First-principles data

Calculations on Ti2HfRh3 in P4/mmm with vdW-DF3-opt1 yield a density of states within about 0.2 eV of the Fermi level of 0.953 states/eV per atom.
Calculations on C<sub>6</sub>N<sub>6</sub>O<sub>3</sub> in P6<sub>3</sub>/m (pressurized to 1 GPa) with MACE-MPA-0+D3(BJ) (machine-learned potential) (remark: doubtful: it relaxed to a cell whose proportions differ from the given one's by over 8%) yield a lowest optical phonon at the zone centre (negative if imaginary) of 52.93 cm⁻¹.
Calculations on alpha-mercury sulfide (+1.6% biaxial strain in (11-20), no Poisson relaxation) with rVV10 yield an energy relative to the unstrained cell of 2.358 meV/atom and a mean in-plane stress, positive in tension of 0.895 GPa.
Calculations on Al4GeSb2Te in I-42m with LDA yield a formation energy of -0.20 eV/atom.
Calculations on SrCaZn<sub>2</sub>Si<sub>2</sub> in P-3m1 with HSE12s yield a theoretical band gap of 0.00 eV.
With r2SCAN, we obtain for LaZnGe in P-6m2 a lattice constant a of 4.267 Å, a lattice constant c of 4.418 Å, a density of 6.601 g/cm³, a mean distance to the nearest neighbour of 2.745 Å and a mean distance from Ge to its 3 nearest neighbours of 2.464 Å.
With MACE-MPA-0 (machine-learned potential), we obtain for Cu<sub>2</sub>MgSiSeSTe<sub>2</sub> in Cm a shear modulus (Hill average) of 18.86 GPa, a Young's modulus (Hill average) of 50.38 GPa, a highest zone-centre vibration of the computed cell of 385.6 cm⁻¹, an energy of mixing from Cu2MgSiSe2Te2 and Cu2MgSiS2Te2 in the Fmm2 structure of -0.894 meV/atom, a Poisson's ratio (Hill average) of 0.336 and a longitudinal speed of sound in a polycrystal of 4.053 km/s.
Calculations on PdSn in P6<sub>3</sub>/mmc with HISS yield a density of states within about 0.2 eV of the Fermi level of 0.361 states/eV per atom and a mean Fermi velocity of 10.81 10⁵ m/s.
Calculations on In<sub>4</sub>BP<sub>4</sub>Sb in R3m (pressurized to 3 GPa) with SevenNet-l3i5 (machine-learned potential) (remark: doubtful: it relaxed to a cell whose proportions differ from the given one's by over 8%; without LO-TO splitting) yield a highest zone-center phonon frequency of 487 cm-1.
Calculations on InGaScP<sub>3</sub> in P6<sub>3</sub>mc with HSE12 yield a theoretical smallest direct gap of 1.920 eV.
Calculations on MgO2 in Pa-3 (+3% uniaxial strain along [001]) with AM05 yield a volume of 9.7 Å³/atom.
With PET-MAD-S 1.6+D3(BJ) (machine-learned potential), we obtain for Ca<sub>3</sub>W<sub>2</sub>O<sub>9</sub> in R-3m a lowest optical phonon at the zone centre (negative if imaginary) of -148.1 cm⁻¹.
Calculations on VNbMoP3 in R3 (+0.8% biaxial strain in the (0001) plane) with r2SCAN+D3(BJ)-ATM yield a volume of 14.6 Å³/atom.
With LDA, we obtain for δ-hafnium nitride (+2% (111) biaxial strain) a theoretical band gap of 0.00 eV. When unstrained HfN (Fm-3m) is measured, the band gap is 0 eV (a metal, no gap).
With HSE06, we obtain for ordered Si<sub>0.5</sub>Sn<sub>0.5</sub> in Cm (pressurized to 6 GPa) (remark: doubtful) a theoretical smallest direct gap of 0.428 eV.
Calculations on MoRu<sub>3</sub>Cu<sub>2</sub> in P4/mmm with r2SCAN yield a volume of 13.3 Å³/atom.
Calculations on Tl<sub>2</sub>CdZnF<sub>6</sub> in P4/mmm (+2.4% biaxial strain in (001), no Poisson relaxation) with r2SCAN yield a lowest optical phonon at the zone centre (negative if imaginary) of -35.92 cm⁻¹, a mean electronic relative permittivity of 3.074, a long-wavelength refractive index (mean over directions) of 1.753 and a birefringence (extraordinary less ordinary index) of 0.008.
Calculations on Y<sub>6</sub>Zn<sub>3</sub>HgIn<sub>2</sub> in I4mm with PBEsol yield a volume of 23.5 Å³/atom.
With TASK, we obtain for Ga2Al3PSb4 in R3m (+1.5% shear strain between [0001] and [11-20]) a theoretical smallest direct gap of 1.077 eV.
With HSE06, we obtain for LaAgMgIn4 in P4/mmm a theoretical band gap of 0.00 eV.
With r2SCAN+rVV10, we obtain for W<sub>4</sub>MoC<sub>4</sub> in I4/m (in the unit cell of Ta<sub>4</sub>MoC<sub>4</sub>) a density of states within about 0.2 eV of the Fermi level of 0.460 states/eV per atom.
With PBEsol, we obtain for AuCuSb2 in Amm2 a volume of 22.6 Å³/atom.
With PET-OMat-S (machine-learned potential), we obtain for TaSi<sub>4</sub>C<sub>5</sub> in P3m1 a volume of 11.2 Å³/atom.
With PBEsol, we obtain for LuAuO2 in R-3m a volume of 15.4 Å³/atom.